GGA-PBEsol predicts that NiAs-type RhBi has a volume of 20.6 Å³ per atom. In the lab, it shows a volume of 20.55 Å³/atom (diffraction).
GGA-PBEsol gives CoSn2 (I4/mcm) a volume of 17.7 Å³ per atom. When it is measured, the volume is 18.42 Å³/atom (diffraction).
GGA-PBEsol gives TiFeNiAl (F-43m) a volume of 12.1 Å³ per atom.
GGA-PBEsol predicts that AlB2-type MgB2 (P6/mmm) has a volume of 9.5 Å³ per atom. In the lab, MgB2 (P6/mmm) shows a volume of 9.68 Å³/atom (diffraction).
GGA-PBEsol predicts that PtFe2Ni (R-3m) has a volume of 12.3 Å³ per atom.
PET-OMat-S (machine-learned potential) predicts that CdTe (C2) has a volume of 32.3 Å³ per atom. Experiment gives CdTe (F-43m) a volume of 34.01 Å³/atom (diffraction).
sX-LDA predicts that HfZrPtSe6 (P3m1) (-1% biaxial strain in the (0001) plane) has a volume of 22.5 Å³ per atom.
DFT-LDA gives B3 MgTe a volume of 33.1 Å³ per atom. Experimentally, MgTe (P63mc) has a volume of 32.42 Å³/atom (diffraction).